Computed values

Formula; Space group; Case; measured; Functional; Remark; Result
Ce:{Lu7Ca4Y1}[Al4Hf4](Al12)O48; -; -; -; VASP (LDA); -; "Eem 2.675 eV; phonon broadening at 300 K 222 meV"
LiBiS2; I41/amd; -; -; HSE06; -; theoretical band-gap energy 1.10 eV
GdN; Fm-3m; -; volume 15.62 Å³/atom (diffraction); r2SCAN; -; V/N 15.4 A^3/atom
La2PdAu; Pmma; -; -; r2SCAN; -; "calculated density 9.04 g/cm^3; ΔE vs. competing phases 3 meV/atom; energy of cohesion 4.72 eV/atom; electronic DOS g(EF) 0.78 per eV per atom"
cubic LiLa2Os; Fm-3m; (111) surface; -; r²SCAN+rVV10; perhaps lowered by a distortion; γ_surf 0.73 J/m^2
CuI grown at 350 °C with anion share 1, incorporating 33% CuBr and 10^16.5 lithium atoms per cm³; -; -; -; VASP (PBEsol with hybrid band edges); -; "log10 of the free hole concentration p in cm⁻³ 18.96; acceptor binding energy 0.179 eV; compensating charge density (log10 of the value in cm⁻³) 18.49"
orthorhombic TlCaI3; Pnma; sodium substituting for calcium; -; r²SCAN+rVV10, against HSE06's band edges; -; "donor level below the CBM 3.61 eV; acceptor ionisation energy (EA − EV) 0.59 eV; trap depth of the deepest defect level, relative to the nearest band edge 0.59 eV"
orthorhombic La2AuSi; Amm2; -; -; r2SCAN; -; V/N 27.3 A^3/atom
hexagonal CaPd5; P6/mmm; -; -; r2SCAN; -; "calculated density 8.85 g/cm^3; ΔE vs. competing phases 8 meV/atom; energy of cohesion 4.14 eV/atom; electronic DOS g(EF) 0.89 per eV per atom"
tetragonal SrIF (strontium fluoride iodide); P4/nmm; -; -; r2SCAN; -; V/N 27.7 A^3/atom
trigonal RbKPtGe; P3m1; -; -; r²SCAN+rVV10; -; E_f -0.29 eV/atom
orthorhombic TlBiO2Cl2; Pmma; -; -; optB86b-vdW; -; "calculated density 8.04 g/cm^3; ΔE vs. competing phases 89 meV/atom"
rhombohedral Sc3AlO6; R-3; -; -; evGW0; -; theoretical band-gap energy 7.71 eV
trigonal BaCa4Sb3; P-31m; (0001) surface; -; PBE; -; ionisation energy 1.75 eV
grossite (CA2); -; -; formation enthalpy -3992.8 kJ/mol (298 K); r²SCAN+rVV10; -; E_f -3.35 eV/atom
AlB2-type BaGa2; -; (0001) surface; -; PBE; -; vacuum work function 1.54 eV
hexagonal LiRh6As4; P-6m2; (10-11) surface; -; r2SCAN; -; γ_surf 1.28 J/m^2
10 µm thick 2H-C layer doped at 5 × 10¹⁶ cm⁻³; -; -; -; Quantum ESPRESSO (PBE); an upper limit; common logarithm of the tunnelling current at the onset of breakdown -20 A/cm²
rhombohedral TlTmS2; R-3m; -; -; r²SCAN, with faces that a learned potential relaxed and DFT didn't; -; formation energy of a 5 nm nanoparticle from MLIP-relaxed slabs (no DFT relaxation) -1.628 eV/atom
rhombohedral LaInI; R-3m; -; -; r²SCAN+rVV10; -; magnetization M 0.00 μB per atom
cubic La3PbB; Pm-3m; (100) surface; -; r2SCAN; -; γ_surf 0.78 J/m^2
trigonal La4Th2C3; P-3m1; -; -; r²SCAN+rVV10; -; E_f -0.26 eV/atom
Sc4O5S; P-3m1; -; -; r2SCAN; -; magnetization M 0.00 μB per atom
tetragonal BaSrSb; I4/mmm; (001) surface; -; r²SCAN+rVV10; -; γ_surf 0.44 J/m^2
Y3Ni2B2N3; I4/mmm; -; -; r2SCAN; -; E_f -1.36 eV/atom
K4OBr2; I4/mmm; -; -; rev-vdW-DF2; -; magnetization M 0.00 μB per atom
hexagonal CsYSe2; P6_3/mmc; -; -; HSE06; -; theoretical lowest direct bandgap 3.49 eV
ThOTe; P4/nmm; -; -; r2SCAN; -; E_f -2.90 eV/atom
rhombohedral GdSBr; R-3m; -; -; r²SCAN+rVV10; -; E_exfol 11.8 meV/Å²
Si with 35% Ge, doped with 10^20 cm⁻³ Ga, grown at 700 °C; -; -; -; VASP (PBEsol with hybrid band edges); in holes, at the solubility limit; log10 of the doping limit per cubic centimeter 19.61
rhombohedral PtTe; R-3m; -; volume 22.65 Å³/atom (diffraction); optB86b-vdW; -; V/N 23.2 A^3/atom
monoclinic AlOF (aluminium oxyfluoride); P2_1/c; -; -; TASK; -; theoretical band-gap energy 8.23 eV